First-principles data

When PbSi3CGe3 (R3m, rhombohedral) (at p = 3 GPa) is calculated with r²SCAN, the atomic volume is 19.4 A^3/atom.
When BiPtY (F-43m, cubic) is calculated with PET-MAD-S 1.6+D3(BJ) (machine-learned potential), the atomic volume is 24.6 A^3/atom.
We ran SCAN on NbTaMgO6 (P42nm, tetragonal) and found that its theoretical VBM–CBM gap is 2.90 eV.
When Re4Se3Te5 (P3m1, trigonal) is calculated with LDA, the density of electronic states g(E) within roughly 0.4 eV on either side of the Fermi level is 0.876 states/eV per atom and the max. atomic spin moment ms is 0.004 Bohr magnetons.
We ran r²SCAN on SiC (P63/mmc, hexagonal) and found that its density of electronic states g(E) within roughly 0.2 eV on either side of the Fermi level is 0.108 states/eV per atom.
When Sn3SiGe2 (Imm2) (+2% biaxial strain in the (001) plane, other dimensions held) is calculated with GFN1-xTB (tight binding), the E_strain is 9.804 meV/atom and the mean in-plane stress (negative in compression) is 2.599 GPa.
When B6Al2P7As (P3m1) is calculated with r²SCAN, the density of electronic states g(E) within roughly 0.4 eV on either side of the Fermi level is 0.142 states/eV per atom.
We ran MACE-MPA-0 (machine-learned potential) on Cd5PbS2Se4 (Cm, monoclinic) (uniaxial strain ε = -1.5% along [010]) and found that its E_strain is 0.697 meV/atom and its uniaxial stress (tension positive) is -0.491 GPa.
We ran PET-OMat-S (machine-learned potential) on AlIn3PSb3 (R3m, rhombohedral) (remark: without LO-TO splitting) and found that its highest-frequency Γ mode without LO–TO splitting is 243 cm^-1.
When AlBiO3 (R-3c, rhombohedral) (at p = 2.5 GPa) is calculated with LDA, the theoretical Eg (direct) is 2.577 eV.
When AlSc2Y3N6 (Cm, monoclinic) (-0.8% biaxial strain parallel to (100)) is calculated with r²SCAN, the atomic volume is 12.6 A^3/atom.
We ran PET-OMat-S (machine-learned potential) on Hf2LaCsSe6 (P-6m2, hexagonal) and found that its formation energy from the elements is -1.31 eV/atom.
We ran LDA on InC (Fm-3m, cubic) and found that its density of electronic states g(E) within roughly 0.2 eV on either side of the Fermi level is 0.491 states/eV per atom, its Fermi velocity averaged over the Fermi surface is 8.176 10⁵ m/s, its polycrystalline shear modulus in the Voigt-Reuss-Hill approximation is 68.41 GPa, its polycrystalline Young's modulus (Hill) is 178.7 GPa, its elastic stiffness constant C11 is 263.1 GPa and its elastic stiffness constant C12 is 98.46 GPa.
When WTi (P21/m, monoclinic) is calculated with LDA, the atomic volume is 15.4 A^3/atom.
When In5P2As3 (Cm, monoclinic) is calculated with LDA, the theoretical VBM–CBM gap is 0.00 eV. Experimentally, In5P2As3 (alloy, F-43m) has a band gap of 0.79 eV (film, 77 K, photoluminescence).
When rock-salt AgCl (Fm-3m) is calculated with LDA, the static relative permittivity is 11.3. Measurements on AgCl (Fm-3m) find a static permittivity of 11.2 (298 K).
When MoWS3Se (Cm, monoclinic) (-3% biaxial strain parallel to (100)) is calculated with PBE+D3(BJ), the a-axis length is 24.81 Å, the cell length b is 3.091 Å, the c-axis length is 5.354 Å, the theoretical density is 7.379 g/cc, the average distance from each atom to its closest neighbor is 2.406 Å and the minimum first-shell distance around W is 2.378 Å.
When a 2D form of SnO is calculated with GGA-PBE, the ionization potential is 5.01 eV.
We ran MACE-MPA-0 (machine-learned potential) on GaLiTe2 (R3m, rhombohedral) (remark: without LO-TO splitting) and found that its highest-frequency Γ mode without LO–TO splitting is 390 cm^-1. In the lab, GaLiTe2 (I-42d) shows a highest zone-centre phonon of 340 cm⁻¹ (Raman and infrared spectra).
When SnHfO4 (P21/m, monoclinic) is calculated with PET-OMat-S (machine-learned potential), the atomic volume is 12.0 A^3/atom.
When AgMo7 (C2/m, monoclinic) (+2% (001) biaxial strain, out-of-plane dimension fixed) is calculated with GGA-PBEsol, the density of electronic states g(E) within roughly 0.2 eV on either side of the Fermi level is 0.708 states/eV per atom, the E_strain is 20.61 meV/atom and the mean in-plane stress (negative in compression) is 10.51 GPa.
When AlGa3N2P2 (P3m1, trigonal) is calculated with LDA (VWN), the theoretical VBM–CBM gap is 0.00 eV.
We ran GGA-PBE on InScO3 (R3c, rhombohedral) (+2.4% (0001) biaxial strain, out-of-plane dimension fixed) and found that its theoretical VBM–CBM gap is 2.64 eV.
We ran WC on rock-salt InN and found that its Fermi-level density of states is 0.014 states/eV per atom.